Task: estimate the LDA result for rutile TiO2 in #136 (biaxial ε_∥ = -1.5%, (110) plane).
Answer: lowest optical phonon at the zone centre (negative if imaginary) 102.2 cm⁻¹, mean electronic relative permittivity 7.961 and long-wavelength refractive index (mean over directions) 2.822
Measurements on unstrained TiO2 (P42/mnm) find an electronic permittivity of 6.34 (average over crystal directions). Measurements on unstrained TiO2 (rutile, P42/mnm) find a refractive index of 2.9 (larger of the two principal indices).